First-principles data

Compound; Symmetry; Functional; Calculated direct band gap [eV]; experimental value
Al2GaN3; #164; PBEsol0; 5.961; Al2GaN3 (alloy, P63mc): band gap = 4.87 eV (film, optical transmittance and reflectance)